t-hafnium oxide; revPBE; volume per atom 11.6 Å3/atom; vs experiment: HfO2 (P21/c): volume 11.53 Å³/atom (diffraction)
ordered Mg0.25Hg0.25Zn0.5S [P3m1]; PET-OMat-S (machine-learned potential); volume per atom 22.5 Å3/atom
AuYSe2 [P3m1]; GGA-PBEsol; volume per atom 26.0 Å3/atom
RuIr3O8 [R-3], -2.4% biaxial strain in the (0001) plane; AM05; volume per atom 9.3 Å3/atom
ordered Ga0.25Al0.75N [P3m1], uniaxial strain ε = +1.6% along [0001]; PET-OMAD-S+D3(BJ) (machine-learned potential); volume per atom 10.6 Å3/atom
Sc2YN3 [C2/m], biaxial ε∥ = +2%, (100) plane; r²SCAN; volume per atom 12.9 Å3/atom
ordered Sc0.6Al0.4N [R-3m], biaxial ε∥ = -4.5%, (0001) plane; GGA-PBE; volume per atom 9.5 Å3/atom
Al6Nb3Hf3C10 [P-3m1]; GGA-PBEsol; volume per atom 11.4 Å3/atom
V3Fe3Co2 [P-4m2]; MACE-MPA-0 (machine-learned potential); volume per atom 12.0 Å3/atom
AgRb5Te3 [P-62m], P = 1 GPa; r²SCAN; volume per atom 44.6 Å3/atom
Al3YN4 [Cmmm], biaxial ε∥ = -1.5%, (001) plane; MACE-MPA-0+D3(BJ) (machine-learned potential); volume per atom 9.7 Å3/atom
Sn3Ag [P-6m2]; GGA-PBE; volume per atom 25.3 Å3/atom
CoAl3 [Imm2]; MACE-MPA-0 (machine-learned potential); volume per atom 13.8 Å3/atom
Zn2HgCd3Te6 [Cm]; Stillinger-Weber (force field); volume per atom 32.0 Å3/atom
PbRuPAs [P3m1]; r²SCAN; volume per atom 24.3 Å3/atom
AuCoC2Se2 [Pc], biaxial ε∥ = -1%, (001) plane; GGA-PBE; volume per atom 13.5 Å3/atom
In3GaSe4 [I-42m], +0.5% biaxial strain in the (001) plane; CHGNet 0.3.0 (machine-learned potential); volume per atom 28.2 Å3/atom
SnVSe4 [P2/m], uniaxial strain ε = +2.4% along [001]; PBE+D3(BJ); volume per atom 22.5 Å3/atom
HfZrNi2Sn2 [R3m], -2% uniaxial strain along [0001]; GGA-PBE; volume per atom 19.1 Å3/atom
ordered Hf0.5Zr0.25Ti0.25O2 [Pmm2], uniaxial strain ε = +3% along [100]; PET-OMAD-S (machine-learned potential); volume per atom 13.4 Å3/atom
K2Se3 [Cmc21], -3% biaxial strain in the (010) plane; PBE+D3(BJ); volume per atom 28.6 Å3/atom; vs experiment: unstrained K2Se3 (Cmc21): volume 30.89 Å³/atom (diffraction)
copper cobalt tin sulfide [Fmm2]; WC; volume per atom 19.0 Å3/atom; vs experiment: Cu2CoSnS4 (I-42m): volume 19.63 Å³/atom (diffraction)
silver sulfide [Cmcm], biaxial ε∥ = -0.5%, (001) plane; r²SCAN; volume per atom 20.3 Å3/atom; vs experiment: unstrained Ag2S (P21/c): volume 18.90 Å³/atom (diffraction)
RbNaLi2Cl6 [Pmm2], at 4.5 GPa; GGA-PBEsol; volume per atom 19.5 Å3/atom
Ni9GdAs5 [P63/mmc]; PBE+U; volume per atom 14.4 Å3/atom
Ti3S4Se2 [P-3m1]; rVV10; volume per atom 20.6 Å3/atom
In2Zn2MgO6 [R3m], biaxial ε∥ = +0.8%, (0001) plane; MACE-MPA-0+D3(BJ) (machine-learned potential); volume per atom 13.1 Å3/atom
altaite (lead telluride), uniaxial strain ε = -1.2% along [001]; GGA-PBEsol; volume per atom 32.9 Å3/atom; vs experiment: unstrained PbTe (Fm-3m): volume 33.90 Å³/atom (diffraction)
AlTiLu2O6 [I4/m]; GGA-PBEsol; volume per atom 10.5 Å3/atom
ordered Zr0.5Ti0.5Se2 [P-4m2], P = 1 GPa; GGA-PBEsol; volume per atom 21.7 Å3/atom; vs experiment: Zr0.5Ti0.5Se2 (P2/m) at ambient pressure: volume 23.13 Å³/atom (diffraction)
SnZnCdO4 [Imma], uniaxial strain ε = -3% along [100]; MACE-MPA-0 (machine-learned potential); volume per atom 13.2 Å3/atom
ordered Sc0.5Al0.5N [C2/m]; MACE-MPA-0 (machine-learned potential); volume per atom 10.1 Å3/atom